| Formula | Space group | Case | Functional | Remark | Result | measured |
|---|---|---|---|---|---|---|
| WSeTe | - | sheet, +2% biaxial strain in its plane | PBE | doubtful | ionization energy 4.62 eV | - |
| tetragonal Cs2Tl2BrCl5 | I4mm | -3.6% [100] uniaxial strain, lateral dimensions fixed | PBEsol | - | mean electron effective mass 0.21 m_e | - |
| hexagonal ScIn3C3 | P6_3/mmc | - | PET-OMat-S (machine-learned potential) | without LO-TO splitting | highest zone-center phonon frequency 597 cm-1 | - |
| orthorhombic Au3Cu3Sn2 | Amm2 | +3% shear deformation between [010] and [100] | PET-OMat-S (machine-learned potential) | - | energy relative to the unstrained cell 0.637 meV/atom; shear stress 0.394 GPa | - |
| rock-salt MgO | - | +3% (111) biaxial strain | PBEsol | - | lattice constant a 4.279 Å; density 3.419 g/cm³; mean distance to the nearest neighbour 2.140 Å; shortest distance from Mg to its first shell of neighbours 2.140 Å; longest distance from Mg to its first shell of neighbours 2.140 Å; strain normal to the (111) plane -1.085 % | unstrained MgO (periclase, Fm-3m): density = 3.6 g/cm³ (298 K); unstrained MgO (rock-salt, Fm-3m): a = 4.21 Å (298 K) |
| tetragonal BaFe2ZrO6 | P4/mmm | - | rSCAN | - | density of states within about 0.2 eV of the Fermi level 0.460 states/eV per atom; spin polarisation near the Fermi level -62.69 %; largest spin moment on one atom 3.478 μB | - |
| monoclinic ordered In0.75Ga0.25Se | Pm | -3.6% [100] uniaxial strain, lateral dimensions fixed | HSE06@PBE | - | calculated smallest direct gap 1.240 eV | - |
| ScGaAl2N4 | Cm | -4.5% uniaxial strain along [010], other dimensions held | r2SCAN | - | hole mass (harmonic mean over directions) 1.135 m_e; energy relative to the unstrained cell 26.38 meV/atom; uniaxial stress, positive in tension -16.53 GPa | - |
| Ni2Si | Pnma | - | PBE | - | calculated band gap 0.00 eV | band gap = 0 eV (metallic, no gap) |
| W3Mo2Fe5P6 | Cm | - | PBE | - | formation energy -0.22 eV/atom | - |
| orthorhombic Pb3SnTi2O9 | Cmmm | at p = 4.5 GPa | r2SCAN | doubtful | mean electron effective mass 1.28 m_e | - |
| tetragonal LaNbO4 | P-4m2 | - | PW91 | - | calculated smallest direct gap 2.066 eV | LaNbO4 (C2/c): optical gap = 4.35 eV (from a fit that allows for excitons, at an unstated temperature, by diffuse reflectance, on a powder) |